Calculated properties

Al2 Ba1 O6 Zr1 [R32, no. 155] by PBE -> lattice parameter a 5.402 Å, lattice constant c 13.32 Å, mass per unit volume 5.604 g/cc, average distance from each atom to its closest neighbor 2.017 Å, minimum distance from Ba to its nearest neighbors 2.514 Å, maximum first-shell bond length around barium 2.888 Å
T′-Pr2CuO4 [I4/mmm], -1% biaxial strain in the (001) plane by PBE -> lattice parameter a 3.931 Å, lattice constant c 11.99 Å, mass per unit volume 7.337 g/cc, average distance from each atom to its closest neighbor 2.175 Å, minimum distance from Cu to its nearest neighbors 1.965 Å, maximum first-shell bond length around copper 1.965 Å [measured: unstrained Pr2CuO4 (I4/mmm): a = 3.962, c = 12.236 Å (293 K, neutron powder diffraction)]